First-principles data

NbTaAl6 intermetallic (space group No. 123)
functional: PBEsol
V/N: 15.6 Å³/atom

RuNiCuGa intermetallic (space group No. 216)
functional: r2SCAN
V/N: 12.3 Å³/atom

RbCd4P2Bi (space group No. 166)
functional: r2SCAN
V/N: 28.2 Å³/atom

Ga5P2As2Sb (space group No. 160)
functional: GFN1-xTB (tight binding)
V/N: 24.3 Å³/atom

lead zinc sulfide PbZnS2 (space group No. 31), pressure: 4 GPa
functional: r2SCAN+rVV10
V/N: 21.0 Å³/atom

double perovskite Ba2ScNbO6 (space group No. 225), pressure: 16 GPa
functional: SCAN+rVV10
V/N: 12.8 Å³/atom

SrHOBr (space group No. 186)
functional: SevenNet-l3i5 (machine-learned potential)
V/N: 20.8 Å³/atom

ScInN2 (space group P-3m1)
functional: PET-OMAD-S (machine-learned potential)
V/N: 11.8 Å³/atom

Mg2Sn3S5 (space group R-3m)
functional: HSE06
V/N: 21.8 Å³/atom

Cd6S5Te (space group No. 156)
functional: PBEsol
V/N: 26.1 Å³/atom

Cd2Hg2S3Te (space group No. 6)
functional: PET-MAD-S 1.6 (machine-learned potential)
V/N: 27.9 Å³/atom

vanadium molybdenum telluride V2MoTe6 (space group No. 12)
functional: rVV10
V/N: 26.2 Å³/atom

GaAl2P2Sb (space group No. 119), pressure: 2 GPa
functional: PBEsol+D3
V/N: 22.3 Å³/atom

hexagonal BN
functional: LDA
V/N: 8.7 Å³/atom
experiment: volume 9.04 Å³/atom (diffraction)

Sr2Ag3In intermetallic (space group No. 8)
functional: SG4
V/N: 25.7 Å³/atom

BeAlSiP3 (space group No. 9)
functional: PBEsol
V/N: 17.7 Å³/atom

indium aluminum selenide InAlSe2 (space group No. 12)
functional: LDA
V/N: 27.3 Å³/atom

cubic CdSe (space group No. 216), uniaxial strain ∥ [110]: +1.5%
functional: HSE06
V/N: 29.1 Å³/atom
experiment: unstrained CdSe (P63mc): volume 28.05 Å³/atom (diffraction)

cesium zirconium chloride Cs2ZrCl6 (space group No. 164)
functional: PET-OMAD-S (machine-learned potential)
V/N: 30.1 Å³/atom
experiment: Cs2ZrCl6 (Fm-3m): volume 31.50 Å³/atom (diffraction)

β-Ti3Au
functional: LAK
V/N: 17.0 Å³/atom
experiment: volume 16.54 Å³/atom (diffraction)

calcium iron silicide CaFe2Si2 (space group No. 139), uniaxial strain ∥ [100]: +1%
functional: r2SCAN
V/N: 15.6 Å³/atom

VRh intermetallic (space group No. 65)
functional: AM05
V/N: 13.1 Å³/atom
experiment: VRh (P4/mmm): volume 13.58 Å³/atom (diffraction)

InSiS3 (space group No. 162)
functional: r2SCAN+D3(BJ)
V/N: 21.8 Å³/atom

CaCl2 (space group P42/mnm)
functional: MACE-MPA-0 (machine-learned potential)
V/N: 29.3 Å³/atom
experiment: CaCl2 (Pnnm): volume 28.09 Å³/atom (diffraction)